{"compound": "Ni2Cu3", "space_group": "C2/m", "system": "+2.4% biaxial strain in the (001) plane", "method": "EAM (force field)", "V/N [Å³ per atom]": 11.9}
{"compound": "LaCrGe3 (lanthanum chromium germanide)", "space_group": "P63/mmc", "system": "(11-20) in-plane biaxial strain of +1.5%", "method": "PET-OMat-S (machine-learned potential)", "V/N [Å³ per atom]": 19.7, "measured": "unstrained LaCrGe3 (P63/mmc): volume 19.20 Å³/atom (295 K, diffraction)"}
{"compound": "AgInSe2 (silver indium selenide)", "space_group": "P3m1", "method": "MACE-MPA-0 (machine-learned potential)", "V/N [Å³ per atom]": 29.3, "measured": "AgInSe2 (I-42d): volume 27.27 Å³/atom (diffraction)"}
{"compound": "Cd2AsCl", "space_group": "P3m1", "system": "(0001) in-plane biaxial strain of -1.2%", "method": "PBE", "V/N [Å³ per atom]": 30.4}